Calculated properties

## Gd3Sb5O12 [I-43m]
r²SCAN results
average volume per atom: 16.1 Å³/atom
experiment: volume 15.99 Å³/atom (diffraction)

## KNd3Te4 [R-3m]
r²SCAN+rVV10 results
average volume per atom: 34.1 Å³/atom